Simulation summary

## trigonal TiSnSi₂Se₆ (space group P3̄1c)
r2SCAN+rVV10 results
formation energy per atom: -0.7 eV atom⁻¹

## monoclinic Ba₂InTaS₆ (space group P2₁/c)
DFT (r2SCAN) results
volume per atom: 24 Å³/atom

## tetragonal TaNb₂Sn (space group P4₂/mmc)
DFT (r2SCAN) results
volume per atom: 19 Å³/atom

## zincblende boron nitride
DFT (r2SCAN) results
density: 3.50 g/cm³
cohesive energy: 6.81 eV atom⁻¹
lab value: density = 3.49 g/cm³ (zincblende, ceramic, sintered compact), cohesive energy = 6.76 eV per atom (with the zero-point energy taken out)

## LiScAu (space group Cmcm), (100) surface
r2SCAN+rVV10 results
E_surf: 1.3 J/m²

## NbVTe2Cl6O2F8 (space group Pm)
DFT (r2SCAN) results
magnetization M: 0.0 μ_B/atom

## Al6WO12 (space group R-3)
DFT (r2SCAN) results
volume per atom: 11 Å³/atom

## chalcopyrite cadmium tin phosphide (space group I4̄2d), temperature: 300
r2SCAN+rVV10 results
phonon thermal conductivity along the c axis at room temperature from r2SCAN Boltzmann transport calculations: 16.87 W/(m·K)
isotope effect P = κ_pure/κ_nat − 1 on the lattice thermal conductivity at room temperature in vdW-corrected r2SCAN: 4.6 %
lab value: thermal conductivity = 14 W/(m K) (chalcopyrite, 300 K)

## hexagonal indium monosulfide (space group P6₃/mmc), gap: HSE06, wavelength: 589, thickness: 500
r2SCAN with spin-orbit coupling, by independent particles and with the shift to HSE06's gap results
difference in optical absorption threshold between polarizations including spin-orbit interaction: 1.36 eV
optical absorption coefficient at 589 nm including spin-orbit coupling: 2.03 per μm
maximum theoretical photovoltaic efficiency of a 500 nm thick absorber layer including spin-orbit coupling: 24.8 %
independent-particle electronic dielectric constant ε∞ with SOC: 6.59

## Cr2TiV2O10 (space group P21/c), temperature: 300, mass of: Cr, mass: 27.0
Boltzmann equation in r2SCAN+U, with Cr's mass set to 27 results
remark: without scattering by spins
r2SCAN+U phonon thermal conductivity in the b direction at room temperature from the Boltzmann transport equation with one element's atomic mass changed: 14.30 W/(m·K)
κL along c at room temperature (r2SCAN+U BTE, modified mass for one element): 8.67 W/(m·K)

## LuPO4 (space group P6222)
DFT (r2SCAN) results
density: 5.45 g/cm³
E_hull (compound itself excluded from the hull): 67 meV atom⁻¹
cohesive energy: 6.34 eV atom⁻¹
lab value: LuPO4 (I41/amd): density = 6.53 g/cm³

## triclinic Ru₃Os₆Ga₃Al₃GeSi₈ (space group P1̄)
DFT (r2SCAN) results
magnetization M: 0.0 μ_B/atom

## orthorhombic Na₃Au₂InO₄ (space group I222)
DFT (r2SCAN) results
incompressibility: 40 GPa

## Lu2Sn2O7 (space group Fd-3m), temperature: 300, grain: 20
DFT (r2SCAN) results
phonon thermal conductivity along the c axis at room temperature from r2SCAN Boltzmann transport calculations: 2.30 W/(m·K)

## CaTi2SnO6 (space group Pmc21)
Meep, on r2SCAN with the gap of HSE06 results
metalens zone efficiency at 633 nm: 56 %

## tetragonal Ba₂Pd (space group P4/mmm)
DFT (PBEsol) results
formation energy per atom: -0.3 eV atom⁻¹

## Ba2Mg3CdAs4 (space group P-4m2)
HSE06+D3 results
computed lowest direct bandgap: 1.08 eV
computed band gap in the presence of spin-orbit coupling: 1.04 eV
density: 5.19 g/cm³
E_hull (compound itself excluded from the hull): 19 meV atom⁻¹

## Hf2SiAsTe2 (space group P-4m2)
DFT (r2SCAN) results
electrical resistivity due to phonon scattering at room temperature in the direction of highest conductivity, calculated with r²SCAN: 11.09 μΩ cm
ρ_max/ρ_min over crystal directions in r2SCAN: 37.04
phonon-limited resistivity at 77 K from the Ziman formula (r2SCAN): 2.22 μΩ cm
temperature coefficient of the phonon-limited resistivity at room temperature in r2SCAN: 0.381 % per K
Drude relaxation time at room temperature (r2SCAN): 19.8 fs
r2SCAN plasma frequency: 3.89 eV

## tetragonal Sc₄BS₃ (space group I4/mmm), spin-orbit: if heavy
DFT (r2SCAN) results
ρph(300 K) along the best-conducting direction (r2SCAN, SOC-corrected where applicable): 22.53 μΩ cm
ratio of worst-direction to best-direction resistivity in r2SCAN, after any SOC correction: 1.26
phonon-limited resistivity at 77 K from the Ziman formula (r2SCAN, including any spin-orbit correction): 2.15 μΩ cm
relative increase in electron-phonon resistivity with temperature at room temperature in r²SCAN (spin-orbit correction included, if any): 0.413 % per K
r2SCAN Drude scattering time τ of electrons at room temperature, including any SOC correction: 16.3 fs
r2SCAN plasma frequency: 3.52 eV

## hexagonal tungsten sulfoselenide (space group P6̄m2)
hybrid DFT (HSE06) results
computed lowest direct bandgap: 1.26 eV
lab value: WSeS (alloy, P63/mmc): optical gap = 1.77 eV (1 layer, micro-photoluminescence peak)

## ZnZr2WO8 (space group I-42m), (001) surface
DFT (PBEsol) results
E_surf: 0.5 J/m²

## rhombohedral LiWSbO₆ (space group R3)
DFT (r2SCAN) results
clamped-ion dielectric permittivity ε(∞): 4.81
lowest optical phonon frequency at Γ: 172 cm⁻¹
top of the phonon spectrum at Γ with the LO–TO correction applied: 953 cm⁻¹
average frequency of the IR-active modes: 223 cm⁻¹

## orthorhombic Cd₂SbAs (space group Pca2₁), (010) slab
r2SCAN+rVV10 results
ionisation energy: 4.7 eV

## tetragonal Ca₅Fe₂N₄ (space group P4/ncc), temperature: 300
DFT (r2SCAN) results
remark: without scattering by spins
r2SCAN-BTE orientationally averaged lattice thermal conductivity at room temperature in the isotopically pure limit: 3.17 W/(m·K)

## Li5Al10Nb3V2N20 (space group P21)
DFT (r2SCAN) results
volume per atom: 11 Å³/atom

## trigonal LiSiAsO₅ (space group P321)
DFT (r2SCAN) results
formation energy per atom: -2.1 eV atom⁻¹

## trigonal copper indium sulfide (space group P3m1), temperature: 300
Boltzmann equation in the hybrid HSE06 results
mean phonon Γ/ω (HSE06, 300 K): 28.3 %

## triclinic MoReS₃Cl (space group P1̄), (012) slab
r2SCAN+rVV10 results
E_surf: 0.6 J/m²

## monoclinic Ba₄Bi₂ScTaO₁₂ (space group P2/m), gap: G0W0
the Bethe-Salpeter equation (on r2SCAN's bands, from G0W0's gap) results
computed excitation energy of the lowest bright exciton (using the G0W0 quasiparticle gap): 1.80 eV

## orthorhombic Rb₃Cu₅Se₅ (space group Imm2)
r2SCAN+rVV10 results
minimum plasma energy over polarizations: 0.47 eV
Ep,mid/Ep,max of the three principal plasma energies: 0.18
solar absorptivity of a planar surface: 76 %
daylight transmittance at a film thickness of 10 nm: 84 %
−Re(ε)/Im(ε) at a wavelength of 633 nm: 0.00
optical reflectivity at a wavelength of 633 nm: 14 %

## rhombohedral Pb₃Bi₃InTe₈ (space group R3̄m), (0001) slab
r2SCAN+rVV10 results
E_surf: 0.3 J/m²

## cubic La₄O (space group Pm3̄m), (100) slab
r2SCAN+rVV10 results
E_surf: 0.8 J/m²